DFT results

titanium nitride (Fm$\bar{3}$m, no. 225), lattice parameters set to HfN values by r2SCAN => density of states within about 0.2 eV of the Fermi energy 0.554 states/eV per atom, mean carrier speed at the Fermi energy 5.734 10⁵ m/s, intraband plasma frequency ω$_p$ (isotropic average) 6.526 eV, directionally averaged resistivity–mean free path product 6.856 10⁻¹⁶ Ω m²; vs measured: unstrained TiN (Fm-3m): plasma energy 7 eV
NbWSi$_4$ (P4/mmm, no. 123), lattice parameters set to VWSi$_4$ values by r2SCAN => density of states within about 0.2 eV of the Fermi energy 0.203 states/eV per atom, intraband plasma frequency ω$_p$ (isotropic average) 3.981 eV, Drude plasma frequency for light polarized in the basal plane 4.521 eV, directionally averaged resistivity–mean free path product 21.24 10⁻¹⁶ Ω m², basal-plane ρλ 16.74 10⁻¹⁶ Ω m², product of resistivity and electron mean free path along the c direction 46.01 10⁻¹⁶ Ω m²
B11 ZrAg (P4/nmm), +3.6% uniaxial strain along [110] by LDA => density of states within about 0.2 eV of the Fermi energy 0.562 states/eV per atom, mean carrier speed at the Fermi energy 4.741 10⁵ m/s, strain energy per atom 11.80 meV/atom, stress along the uniaxial loading direction (positive for tension) 5.529 GPa
LaZn (Pm$\bar{3}$m, no. 221), pressurized to 6 GPa by PBE => density of states within about 0.2 eV of the Fermi energy 0.945 states/eV per atom, mean carrier speed at the Fermi energy 4.632 10⁵ m/s
ZrTaSi (Ima2, no. 46) by PBEsol => density of states within about 0.2 eV of the Fermi energy 0.545 states/eV per atom, Voigt–Reuss–Hill shear modulus 117.1 GPa, VRH Young's modulus 287.6 GPa, intraband plasma frequency ω$_p$ (isotropic average) 3.959 eV, directionally averaged resistivity–mean free path product 13.97 10⁻¹⁶ Ω m², Poisson's ratio (Hill) 0.228
bcc lithium metal, pressurized to 2 GPa by PBE => density of states within about 0.2 eV of the Fermi energy 0.466 states/eV per atom, mean carrier speed at the Fermi energy 8.304 10⁵ m/s, intraband plasma frequency ω$_p$ (isotropic average) 6.984 eV, directionally averaged resistivity–mean free path product 8.721 10⁻¹⁶ Ω m²; vs measured: Li (Im-3m) at ambient pressure: plasma energy 6.4 eV (by fitting optical data)
WSiC$_2$ (R3m, no. 160) by r2SCAN => density of states within about 0.2 eV of the Fermi energy 0.374 states/eV per atom, mean carrier speed at the Fermi energy 3.504 10⁵ m/s, intraband plasma frequency ω$_p$ (isotropic average) 3.526 eV, Drude plasma frequency for light polarized in the basal plane 3.884 eV, unscreened plasma frequency along c 2.670 eV, directionally averaged resistivity–mean free path product 16.14 10⁻¹⁶ Ω m²
Ag$_3$Ir (P$\bar{6}$m2, no. 187) by PBE => density of states within about 0.2 eV of the Fermi energy 0.674 states/eV per atom, mean carrier speed at the Fermi energy 4.896 10⁵ m/s
RuPtAgTa (F$\bar{4}$3m, no. 216) by r2SCAN (remark: doubtful) => density of states within about 0.2 eV of the Fermi energy 0.183 states/eV per atom
hafnium (Fm$\bar{3}$m, no. 225) by PBE => density of states within about 0.2 eV of the Fermi energy 1.492 states/eV per atom, mean carrier speed at the Fermi energy 4.469 10⁵ m/s, intraband plasma frequency ω$_p$ (isotropic average) 6.187 eV, directionally averaged resistivity–mean free path product 6.315 10⁻¹⁶ Ω m²
gold (Fm$\bar{3}$m, no. 225) by PBE => density of states within about 0.2 eV of the Fermi energy 0.282 states/eV per atom, mean carrier speed at the Fermi energy 13.47 10⁵ m/s, intraband plasma frequency ω$_p$ (isotropic average) 8.974 eV, directionally averaged resistivity–mean free path product 8.356 10⁻¹⁶ Ω m², Voigt–Reuss–Hill shear modulus 23.73 GPa, VRH Young's modulus 67.42 GPa; vs measured: plasma energy 9 eV, shear modulus 28 GPa (hard), Young's modulus 80 GPa
WC-type tantalum nitride, ε_[1$\bar{1}$00] = +2.25%, uniaxial by LDA (VWN) => density of states within about 0.2 eV of the Fermi energy 0.036 states/eV per atom
RhPtAl$_2$ (P4/mmm, no. 123) by PBE => density of states within about 0.2 eV of the Fermi energy 0.385 states/eV per atom, mean carrier speed at the Fermi energy 5.916 10⁵ m/s
RuTaAl$_2$ (I4/mmm, no. 139), lattice parameters set to TiTaAl$_2$ values by PBE => density of states within about 0.2 eV of the Fermi energy 1.012 states/eV per atom, mean carrier speed at the Fermi energy 3.880 10⁵ m/s
CaC2-type lanthanum dicarbide by PBEsol => density of states within about 0.2 eV of the Fermi energy 0.336 states/eV per atom, mean carrier speed at the Fermi energy 7.353 10⁵ m/s, intraband plasma frequency ω$_p$ (isotropic average) 5.758 eV, Drude plasma frequency for light polarized in the basal plane 5.349 eV, unscreened plasma frequency along c 6.500 eV, directionally averaged resistivity–mean free path product 12.35 10⁻¹⁶ Ω m²
Zn$_2$Pb (Fm$\bar{3}$m, no. 225) by LDA => density of states within about 0.2 eV of the Fermi energy 0.275 states/eV per atom, mean carrier speed at the Fermi energy 10.96 10⁵ m/s, elastic stiffness constant C$_{11}$ 43.56 GPa, elastic stiffness constant C$_{12}$ 55.15 GPa, elastic stiffness constant C$_{44}$ -6.02 GPa
L12 PdCu$_3$ (Pm$\bar{3}$m, no. 221), (001) biaxial strain, ε$_∥$ = +1.6%, ε$_⊥$ = 0 by WC => density of states within about 0.2 eV of the Fermi energy 0.389 states/eV per atom
LaRhSi3 (I4mm), on the lattice of LaRhGe3 by PBE => density of states within about 0.2 eV of the Fermi energy 0.378 states/eV per atom
W$_3$Nb$_2$ (R$\bar{3}$m, no. 166) by optB88-vdW => density of states within about 0.2 eV of the Fermi energy 0.477 states/eV per atom
A15 V$_3$Ir by LAK => density of states within about 0.2 eV of the Fermi energy 0.446 states/eV per atom
tetragonal CsO2 (I4/mmm) by r2SCAN => density of states within about 0.2 eV of the Fermi energy 2.188 states/eV per atom, mean carrier speed at the Fermi energy 0.894 10⁵ m/s
TaVMoP3 (P3m1) by r2SCAN => density of states within about 0.2 eV of the Fermi energy 0.397 states/eV per atom, Voigt–Reuss–Hill shear modulus 133.9 GPa, VRH Young's modulus 329.6 GPa, elastic stiffness constant C$_{11}$ 313.9 GPa, elastic stiffness constant C$_{12}$ 101.3 GPa, elastic stiffness constant C$_{13}$ 156.4 GPa
Li$_2$AuSn (F$\bar{4}$3m, no. 216), lattice parameters set to Li$_2$CuSn values by WC => density of states within about 0.2 eV of the Fermi energy 0.227 states/eV per atom, mean carrier speed at the Fermi energy 11.24 10⁵ m/s
AuCuIn (F$\bar{4}$3m, no. 216), lattice parameters set to AuAgIn values by PBEsol => density of states within about 0.2 eV of the Fermi energy 0.428 states/eV per atom, mean carrier speed at the Fermi energy 10.18 10⁵ m/s
titanium aluminide (P$\bar{3}$m1, no. 164) by LDA => density of states within about 0.2 eV of the Fermi energy 0.743 states/eV per atom, mean carrier speed at the Fermi energy 3.720 10⁵ m/s
HfNbN (P3m1, no. 156), lattice parameters set to HfMoN values by PBE => density of states within about 0.2 eV of the Fermi energy 0.252 states/eV per atom, mean carrier speed at the Fermi energy 3.696 10⁵ m/s
L12 ScIn$_3$ by PBEsol => density of states within about 0.2 eV of the Fermi energy 0.491 states/eV per atom, intraband plasma frequency ω$_p$ (isotropic average) 6.165 eV, directionally averaged resistivity–mean free path product 10.50 10⁻¹⁶ Ω m²
cubic Laves phase HfW$_2$ by PW91 => density of states within about 0.2 eV of the Fermi energy 0.427 states/eV per atom
rock-salt hafnium nitride (Fm$\bar{3}$m, no. 225) by PBE => density of states within about 0.2 eV of the Fermi energy 0.310 states/eV per atom, mean carrier speed at the Fermi energy 10.70 10⁵ m/s, Voigt–Reuss–Hill shear modulus 159.5 GPa, VRH Young's modulus 400.3 GPa, elastic stiffness constant C$_{11}$ 594.1 GPa, elastic stiffness constant C$_{12}$ 111.0 GPa; vs measured: shear modulus 141 GPa (isotropic average), Young's modulus 530 GPa (fcc), C11 679 GPa (rock salt), C12 119 GPa (295 K, neutron scattering)
hafnium dichloride (Fm$\bar{3}$m, no. 225) by PBEsol => density of states within about 0.2 eV of the Fermi energy 1.273 states/eV per atom, mean carrier speed at the Fermi energy 2.048 10⁵ m/s
Mo3NbN4 (P4/mmm), on the lattice of Ti3NbN4 by PBE => density of states within about 0.2 eV of the Fermi energy 0.636 states/eV per atom
dinickel boride (I4/mcm, no. 140) by PBEsol => density of states within about 0.2 eV of the Fermi energy 0.604 states/eV per atom, Voigt–Reuss–Hill shear modulus 112.5 GPa, VRH Young's modulus 297.6 GPa, elastic stiffness constant C$_{11}$ 444.4 GPa, elastic stiffness constant C$_{12}$ 232.2 GPa, elastic stiffness constant C$_{13}$ 189.7 GPa